* (110) cubic VMnRuCo surface (F$\bar{4}$3m), 6.2 Å thick layer: DFT (PBEsol) (remark: doubtful) workfunction 4.83 eV
* SrCu2Sn (R-3m), (11-20) surface, 8.9 Å film: r2SCAN meta-GGA workfunction 3.67 eV
* Sc6As2S (C2/m): HSE06 hybrid DFT (remark: doubtful: it includes the strain energy of another functional's geometry) enthalpy of formation -1.22 eV per atom
* (11$\bar{2}$0) rhombohedral Hf$_{2}$CSn surface (R3m), 8.2 Å thick layer: r2SCAN meta-GGA nearest-neighbor distance averaged over all atoms 2.376 Å, film thickness measured between the outermost atomic centers 6.732 Å, minimum nearest-neighbour distance 2.112 Å
* In2Ga3N3As2 (Cm), (010) surface, 3.6 Å film: HSE06 hybrid DFT theoretical VBM–CBM gap 2.52 eV
* BeZnS2 (I-42d), Cu substituting for Zn, 1 in 8: HSE06 hybrid DFT (remark: doubtful: it includes the strain energy of another functional's geometry) substitutional energy 2.20 eV
* CaCuSn (P31m), neutral Ca interstitial, 27-atom cell, from the pure elements: rVV10 (remark: doubtful: it includes the strain energy of another functional's geometry) ΔE$_{f}$ 2.68 eV
* (0001) hexagonal VNi$_{3}$ surface (P6$_{3}$/mmc), 8.2 Å thick layer: DFT (PBEsol) workfunction 5.10 eV
* orthorhombic zinc metastannate (Pnma): r2SCAN meta-GGA ρ 6.970 g/cc, nearest-neighbor distance averaged over all atoms 2.018 Å, a-axis length 5.333 Å, cell parameter along the b axis 7.822 Å, lattice parameter c 5.302 Å, average bond length from Sn to its 6 closest atoms 2.073 Å
* Sc4Ru3Co (I4/mmm), neutral Sc vacancy, 32-atom cell, from the pure elements: MACE-MPA-0 (machine-learned potential) ΔE$_{f}$ 4.44 eV
* trigonal Nb$_{6}$InS$_{8}$ (P3), neutral In-on-S antisite defect (InS) (site 4 of 4), 30 atoms per supercell, pure elements as reference: r2SCAN meta-GGA ΔE$_{f}$ 3.89 eV
* tetragonal CoAlGe (P4/nmm): DFT (PBEsol) lowest ω$_{opt}$(Γ) (< 0 if imaginary) 140.6 cm^-1
* (110) tetragonal Zr$_{3}$Au surface (P4/mmm), 6.8 Å thick layer: MS-B86bl (remark: doubtful: it includes the strain energy of another functional's geometry) E$_{surf}$ 1.63 J m⁻²
* (001) tetragonal CrAg$_{8}$ surface (I4/mmm), 6.1 Å thick layer: DFT (PBEsol) DOS spin polarization near E$_{F}$ 11.69 %, maximum site-projected spin moment 4.080 μB
* hexagonal TaV$_{2}$ (P6$_{3}$/mmc): DFT (PBEsol) enthalpy of formation -0.12 eV per atom
* ScZrSnC (P63mc), (11-20) surface, 8.3 Å film: HSE06 hybrid DFT theoretical VBM–CBM gap 0.00 eV
* (100) tetragonal Rh$_{2}$Pd surface (I4/mmm), 6.7 Å thick layer: HSE06 hybrid DFT average DOS within approximately ±0.2 eV of the Fermi level 1.137 states/eV per atom
* B4 magnesium selenide, S on the Se site (SSe), 2.78% S doping: HSE06 hybrid DFT a-axis length 4.223 Å, lattice parameter c 6.802 Å, doped-site bond distance d$_{avg}$, averaged over the 4 nearest neighbours 2.480 Å, relative change in mean atomic volume -0.417 %
* Y2AgGa9 (P4/mmm), neutral Ga vacancy (site 2 of 4), 24-atom cell: DFT-LDA average DOS within approximately ±0.4 eV of the Fermi level 0.379 states/eV per atom
* tetragonal Rh$_{2}$PdAl$_{3}$ (P4/mmm): r2SCAN meta-GGA a-axis length 2.937 Å, lattice parameter c 9.444 Å
* trigonal Hf$_{3}$TaS$_{7}$Se (P3m1): r²SCAN-L average DOS within approximately ±0.4 eV of the Fermi level 0.235 states/eV per atom
* Sr3CaRh2Ag2N2 (Fmmm): HSE06 hybrid DFT theoretical VBM–CBM gap 0.00 eV
* Ag2TlAsS4 (I222), (010) surface, 10.1 Å film: rSCAN ionization energy 5.46 eV
* Mg4Pb4Te3SSe4 (P1): DFT (PBEsol) enthalpy of formation -0.75 eV per atom
* monoclinic Mg$_{3}$ScRu$_{2}$Ir$_{2}$Zn$_{4}$ (Cm): SOGGA theoretical VBM–CBM gap 0.00 eV
* orthorhombic ordered Si$_{0.5}$Sn$_{0.5}$ (Pmm2), neutral Si vacancy (VSi) (site 3 of 6), 24 atoms per supercell: DFT (PBEsol) theoretical energy separation between the highest filled and lowest empty states 0.000 eV
* rhombohedral gadolinium nickelate (R$\bar{3}$c), N on the O site (NO), 8.33% N doping: HSE06 hybrid DFT (remark: doubtful: the cells may differ in a second way, such as a distortion that only some of them made, so their differences needn't come from the stated change) average DOS within approximately ±0.4 eV of the Fermi level 0.069 states/eV per atom
* EuIrSn2 (Cmcm), (001) surface, 7.5 Å film: r2SCAN meta-GGA E$_{surf}$ 0.97 J m⁻²
* (101) tetragonal RuAl$_{2}$ surface (I4/mmm), 14.6 Å thick layer: HSE06 hybrid DFT theoretical VBM–CBM gap 0.00 eV [expt.: bulk RuAl2 (Fddd): band gap 0.3 eV (polycrystal, 95% dense, Arrhenius fit of resistivity above 500 K)]
* Mg5Zn4 (I4/mmm): DFT-LDA average DOS within approximately ±0.4 eV of the Fermi level 0.357 states/eV per atom
* (101) tetragonal YSc$_{4}$Ir$_{5}$ surface (P4/mmm), 9.5 Å thick layer: r2SCAN meta-GGA (remark: doubtful) workfunction 3.39 eV
* hexagonal YScCS (P6$_{3}$mc), Si on the C site (SiC), 1/8 substitution: PET-MAD-S 1.6 (machine-learned potential) substitutional energy 1.41 eV